At the PBE+D3(BJ) level, monoclinic VBrCl in Cm (-0.5% uniaxial strain along [100]) shows an average volume per atom of 22.2 Å³ per atom.
According to r2SCAN meta-GGA, HfTiO4 in P4/nbm has an average volume per atom of 10.3 Å³ per atom.
According to PET-OMat-S (machine-learned potential), orthorhombic ordered Ta0.5Nb0.5N in Pmma (-0.5% uniaxial strain along [010]) has an average volume per atom of 10.8 Å³ per atom.
At the DFT (PBE) level, orthorhombic ordered Ta0.5Nb0.5O2 in Cmmm shows an average volume per atom of 12.2 Å³ per atom.
According to SevenNet-l3i5 (machine-learned potential), orthorhombic Mn3Fe9Co4 in Pmmm (-1.5% uniaxial strain along [001]) has an average volume per atom of 11.3 Å³ per atom.
According to DFT (PBE), indium(III) phosphide has an average volume per atom of 26.4 Å³ per atom. When it is measured, the volume is 25.27 Å³/atom (diffraction).
According to DFT (PBEsol), tetragonal TaVO4 in I4_1md has an average volume per atom of 10.9 Å³ per atom.
At the PET-OMat-S (machine-learned potential) level, rhombohedral TiBiFe2O6 in R3 (remark: not the ground state) shows an average volume per atom of 12.2 Å³ per atom.
At the WC level, trigonal MgSi2 in P-3m1 shows an average volume per atom of 19.4 Å³ per atom.
According to DFT (PBE), Cd3F2Br2Cl2 in Fmmm (+0.5% uniaxial strain along [001]) has an average volume per atom of 30.0 Å³ per atom.
According to rev-vdW-DF2, BaCuGaP2 in I-4m2 has an average volume per atom of 20.5 Å³ per atom.
At the PET-MAD-S 1.6 (machine-learned potential) level, cubic platinum silicide in Fm-3m (at 12 GPa) shows an average volume per atom of 14.9 Å³ per atom. As measured, PtSi (Pnma) at ambient pressure has a volume of 14.95 Å³/atom (diffraction).
According to MACE-MPA-0 (machine-learned potential), orthorhombic AlW in Cmm2 has an average volume per atom of 15.5 Å³ per atom.
According to r2SCAN meta-GGA, rhombohedral ordered Ta0.4Nb0.6P in R-3m has an average volume per atom of 16.3 Å³ per atom.
According to r2SCAN meta-GGA, tetragonal ZrMoC2 in P4/mmm has an average volume per atom of 11.6 Å³ per atom.
At the PET-OMat-S (machine-learned potential) level, NiO in R-3m (-2% uniaxial strain along [11-20]) shows an average volume per atom of 9.3 Å³ per atom. When unstrained NiO (Fm-3m) is measured, the volume is 9.12 Å³/atom (diffraction).
According to GFN1-xTB (tight binding), WMoSe4 in P-3m1 (+4.5% biaxial strain in the (0001) plane) has an average volume per atom of 20.8 Å³ per atom.
According to DFT (PBEsol), C14 TiMn2 (-3% uniaxial strain along [1-100]) has an average volume per atom of 12.1 Å³ per atom. In the lab, unstrained TiMn2 (P63/mmc) shows a volume of 13.27 Å³/atom (diffraction).
At the PET-OMAD-S+D3(BJ) (machine-learned potential) level, trigonal Hg6S2Se3Te in P3m1 (-2% biaxial strain in the (0001) plane) shows an average volume per atom of 27.0 Å³ per atom.
At the DFT (PBEsol) level, monoclinic WPtS2Te2 in Cm shows an average volume per atom of 21.4 Å³ per atom.
At the DFT (PBE) level, triclinic CuIn2Se3Br in P1 (+2% uniaxial strain along [100]) shows an average volume per atom of 29.7 Å³ per atom.
At the MACE-MPA-0 (machine-learned potential) level, orthorhombic Pb7C in Amm2 (remark: doubtful: it relaxed to a cell whose proportions differ from the given one's by over 8%) shows an average volume per atom of 33.8 Å³ per atom.
At the r2SCAN meta-GGA level, monoclinic W6C5 in C2/m shows an average volume per atom of 11.0 Å³ per atom.
According to rev-vdW-DF2, hexagonal TiMoS2Te2 in P-6m2 (+1.5% biaxial strain in the (0001) plane) has an average volume per atom of 21.8 Å³ per atom.